DFT-PBEsol run on (010)-oriented Y₄AlCl₅ surface [C2/m], 5.6 Å slab finished: density of states N(E) averaged over approximately E_F ± 0.2 eV = 0.760 states/eV per atom
DFT (LDA) run on Ti₂Ni, slab cut parallel to the (101) plane, around 14 Å thick, {310} surface in the parent cubic setting, substitutional Nb on the outermost Ti sites finished: calculated bandgap energy = 0.00 eV
HISS run on TiPdAu₆ [C2/m], Pd-site Zn (ZnPd), 1 out of 4 finished: density of states N(E) averaged over approximately E_F ± 0.4 eV = 0.363 states/eV per atom
DFT-PBEsol run on (112̄0)-oriented MgBe₂Zn₂S₅ surface [R3m], 7.3 Å slab finished: specific surface energy = 0.47 J/m²
DFT-PBEsol run on ordered V₃W₀.₅Mo₀.₅ [Amm2] finished: density of states N(E) averaged over approximately E_F ± 0.4 eV = 1.254 states/eV per atom
DFT-PBEsol run on TiCo₂NiSi₅ [P3m1] finished: unit-cell parameter a = 3.804 angstrom, unit-cell parameter c = 9.417 angstrom
DFT-PBEsol run on PbBiAsO6 [P312] finished: atomic volume = 14.4 Å^3/atom
optPBE-vdW run on Ni₇Al [Fm3̄m], neutral Ni vacancy (VNi) (next to 12 Ni), 32-site supercell finished: density of states N(E) averaged over approximately E_F ± 0.4 eV = 1.297 states/eV per atom, spin polarization ratio near the Fermi energy = -36.16 %, total magnetic moment per cell = 10.63 Bohr magnetons, maximum atom-resolved spin moment = 0.468 Bohr magnetons
DFT-PBEsol run on (110)-oriented TiMo₃ surface [Fm3̄m], 4.4 Å slab finished: workfunction = 4.56 eV
PET-MAD-S 1.6 (machine-learned potential) run on Ba2Ag6In [P-3m1] finished: bulk modulus B_0 = 46 GPa
DFT-HSE06 run on PbCdSe₂ [R3m], Se-site P (PSe) (3-fold site), 1 out of 14 finished: calculated largest energy gap near the Fermi level = 0.523 eV, calculated occupied-unoccupied gap = 0.400 eV, total magnetic moment per cell = 1 Bohr magnetons, maximum atom-resolved spin moment = 0.466 Bohr magnetons
DFT-r2SCAN run on (001)-oriented scandium(III) sulfide surface [Fddd], 10.9 Å slab finished: ionization potential (IP) = 5.84 eV
r2SCAN+D3(BJ)-ATM run on β-gallium selenide [P6₃/mmc], Se-site Nb (NbSe), 1 out of 16 finished: calculated largest energy gap near the Fermi level = 0.212 eV, calculated occupied-unoccupied gap = 0.212 eV; vs expt.: undoped GaSe (P63/mmc): band gap 2.0 eV
DFT-PBEsol run on Zr₂Co₃Al [P6₃/mmc] finished: bulk modulus B_0 = 177 GPa
optB86b-vdW run on PdAl₂ [Fm3̄m], Al-site Pt (PtAl), 1 out of 32 (remark: doubtful) finished: density of states N(E) averaged over approximately E_F ± 0.4 eV = 0.378 states/eV per atom
EV93 run on ScZr4Se8 [R-3m] finished: density of states N(E) averaged over approximately E_F ± 0.4 eV = 0.434 states/eV per atom
PBEsol+SOC run on (001)-oriented plutonium dodecaboride surface [Fm3̄m], 7.4 Å slab finished: magnetization M = 0.33 μB per atom
DFT-PBEsol run on InGa₂P₃ [C2/m] finished: atomic volume = 21.8 Å^3/atom
DFT-HSE06 run on ZrCo₄P₂ [P4₂/mnm] (remark: doubtful: it includes the strain energy of another functional's geometry) finished: ΔE_f = -0.72 eV atom⁻¹
DFT (LDA) run on IrRh₂Co₃Ni₂ [C2/m] finished: magnetization M = 0.86 μB per atom
DSH run on BaMg₂P₂ [I4/mmm], P-site Si (SiP), 1 out of 18 finished: calculated largest energy gap near the Fermi level = 0.881 eV, calculated occupied-unoccupied gap = 0.881 eV, total magnetic moment per cell = 1 Bohr magnetons, maximum atom-resolved spin moment = 0.296 Bohr magnetons
DFT (LDA) run on (110)-oriented Cd₂OTe surface [I4̄2d], 4.1 Å slab finished: ionization potential (IP) = 5.91 eV
DFT-PBEsol run on Ge10Si5C [P1], neutral Si vacancy (site 1 of 5), 32-atom cell (remark: doubtful: it relaxed to a cell whose proportions differ from the given one's by over 8%) finished: density of states N(E) averaged over approximately E_F ± 0.4 eV = 0.144 states/eV per atom
DFT-HSE06 run on Y₆MnAs₂ [P31m], As-site P (PAs), 1 out of 6 (remark: doubtful: it includes the strain energy of another functional's geometry) finished: energy of substitution = 0.19 eV